First-principles data

formula & symmetry & system & experiment & method & calculated E$_g$^dir [eV] \\
\hline
Ga3AlN4 & P3m1 & -2.4% biaxial strain in the (10-10) plane & Ga3AlN4 (alloy, P63mc): band gap 3.95 eV (film, 106 nm, 300 K, spectroscopic ellipsometry) & HSE06@PBE & 3.850 \\